[DFT-HSE06] chalcostibite CuSbS₂ [Pnma], under uniaxial strain of +1.2% in the [100] direction: mean atomic volume = 21.2 Å³ per atom; vs observed: unstrained CuSbS2 (Pnma): volume = 20.70 Å³/atom (diffraction)
[DFT-r2SCAN] KH₃N₃C₃O₃Cl [R3m]: mean atomic volume = 16.0 Å³ per atom
[r²SCAN+SOC] LuRu₂GeSi [Fmm2]: mean atomic volume = 16.6 Å³ per atom
[MACE-MPA-0 (machine-learned potential)] Ti4Fe [I4/m], +1.6% biaxial strain in the (001) plane: mean atomic volume = 15.6 Å³ per atom
[DFT-PBEsol] YTi₂N₃ [I4/mmm], at p = 1.5 GPa: mean atomic volume = 10.9 Å³ per atom
[DFT-r2SCAN] hexagonal-diamond Ge, under uniaxial strain of -3% in the [11̄00] direction: mean atomic volume = 22.3 Å³ per atom; vs observed: unstrained Ge (Fd-3m): volume = 22.64 Å³/atom (298 K, diffraction)
[WC] cubic perovskite KTaO₃, biaxial ε_∥ = -0.75%, (110) plane: mean atomic volume = 12.5 Å³ per atom; vs observed: unstrained KTaO3 (Pm-3m): volume = 12.69 Å³/atom (298 K, diffraction)
[DFT-r2SCAN] In4AlAs3Sb2 [Imm2]: mean atomic volume = 29.9 Å³ per atom
[PET-OMat-S+D3(BJ) (machine-learned potential)] Al2BAs3 [Imm2], +0.5% biaxial strain in the (100) plane: mean atomic volume = 19.6 Å³ per atom
[DFT (LDA)] Sc₃MoRu₂ [P4/mmm]: mean atomic volume = 16.1 Å³ per atom
[DFT-r2SCAN] CaAg2La [Fm-3m]: mean atomic volume = 26.4 Å³ per atom
[vdW-DF3-opt2] NbMo₃S₂Se₆ [P3m1]: mean atomic volume = 20.1 Å³ per atom
[PET-MAD-S 1.6 (machine-learned potential)] SbNO [Cc]: mean atomic volume = 20.6 Å³ per atom
[r²SCAN+SOC] ZrPd3 [I4/mmm]: mean atomic volume = 16.1 Å³ per atom; vs observed: ZrPd3 (P63/mmc): volume = 15.74 Å³/atom (diffraction)
[WC] CsNaPH [P3m1]: mean atomic volume = 26.2 Å³ per atom
[SevenNet-l3i5+D3(BJ) (machine-learned potential)] Mg₂HgO₃ [C2/m]: mean atomic volume = 11.9 Å³ per atom